* PtSnS3Te (space group P3m1): r2SCAN+rVV10 electronic density of states near the Fermi level (within about 0.2 eV) 0.238 states/eV per atom
* pyroxene-type GaBiO3, (010) plane strained biaxially by +0.75%: DFT (PBEsol) cell volume per atom 14 Å³ per atom
* BiInSr2O6 (space group C2/m): MACE-MPA-0 (machine-learned potential) bulk modulus 116 GPa
* AuCa4 (space group Pm-3m): DFT (LDA) electronic density of states near the Fermi level (within about 0.2 eV) 1.068 states/eV per atom
* indium arsenate (InAsO4) (space group Cmcm): DFT (r2SCAN) hole conductivity effective mass (directional harmonic mean) 1.691 m0
* β-MnNi, ε_[110] = -1.6%, uniaxial: hybrid DFT (HSE06) minimum optical phonon frequency ω_min at the Γ point (imaginary modes negative) 250.3 cm^-1
* CdZn3Se4 (space group Pm): hybrid DFT (HSE06) theoretical Eg 2.1 eV; vs observed: CdZn3Se4 (alloy, F-43m): band gap = 2.46 eV (film, 15 K, photoluminescence)
* GeSc4STe6 (space group P-3m1): r2SCAN+rVV10 (remark: doubtful: the gap is so narrow that the bands may be inverted) hole conductivity effective mass (directional harmonic mean) 0.378 m0
* Ru4CaSr3P4 (space group I4mm): DFT (r2SCAN) electronic density of states near the Fermi level (within about 0.4 eV) 0.508 states/eV per atom, maximum phonon frequency at Γ (simulation cell) 389.8 cm^-1
* Ti2HgZnO6 (space group R3): DFT (LDA) cell volume per atom 11 Å³ per atom
* CdZnBe2Se4 (space group Pc): HSEsol theoretical Eg 3.2 eV
* CuAu-ordered copper indium sulfide (space group P-4m2): AM05 (remark: doubtful: the gap is so narrow that the bands may be crossed or inverted) theoretical lowest direct band-gap energy E_dir 0.033 eV; vs observed: CuInS2 (I-42d): band gap = 1.55 eV (bulk)
* SiSn (space group P-6m2), at 3 GPa: DFT (PBEsol) minimum optical phonon frequency ω_min at the Γ point (imaginary modes negative) 36.12 cm^-1, Tr(κL)/3 at 300 K 43.88 W/(m K), lattice thermal conductivity perpendicular to the c axis at 300 K 49.37 W/(m K), lattice contribution to the c-axis thermal conductivity at 300 K 32.89 W/(m K), average lattice thermal conductivity of the isotopically pure crystal at 300 K 49.90 W/(m K)
* fluorite-type CoSi2 (space group Fm-3m), -3% uniaxial strain along [111]: rVV10 electronic density of states near the Fermi level (within about 0.2 eV) 0.361 states/eV per atom, ⟨vF⟩ 7.095 10⁵ m/s, E_strain 9.216 meV/atom, uniaxial stress (+ tensile, − compressive) -7.265 GPa
* Zn2MgSe3 (space group Imm2): DFT (r2SCAN) minimum optical phonon frequency ω_min at the Γ point (imaginary modes negative) 69.16 cm^-1, Tr(κL)/3 at 300 K 13.73 W/(m K), average lattice thermal conductivity of the isotopically pure crystal at 300 K 14.38 W/(m K); vs observed: Zn2MgSe3 (alloy, P63mc): thermal conductivity = 2.287 W/(m K) (295 K, photopyroelectric calorimetry)
* FeCeGe3 (space group I4mm), at 7.5 GPa: DFT (PBEsol) (remark: without LO-TO splitting) highest Γ-point phonon frequency 363 cm^-1
* Sn3Ir3Ru3In2Mg (space group Imm2): SevenNet-l3i5 (machine-learned potential) bulk modulus 150 GPa
* MoN2F4 (space group P-1): r2SCAN+rVV10 maximum site-projected spin moment 1.198 μB
* SrZn3Ga (space group I4mm): hybrid DFT (HSE06) cell volume per atom 21 Å³ per atom
* BeCu2SiS3Se (space group Cm): DFT (PBEsol) me* 0.40 m0
* Ge5Sn (space group P21): DFT (PBEsol) cell volume per atom 22 Å³ per atom
* PtMo3Hf2 (space group R-3m), in the unit cell of Hf2Ta3Pt: DFT (PBEsol) minimum optical phonon frequency ω_min at the Γ point (imaginary modes negative) 57.86 cm^-1
* NbTl2FrS4 (space group I-42m): rev-vdW-DF2 theoretical Eg 2.5 eV
* La3CSb (space group Pm-3m): DFT (PBEsol) (remark: without LO-TO splitting) highest Γ-point phonon frequency 274 cm^-1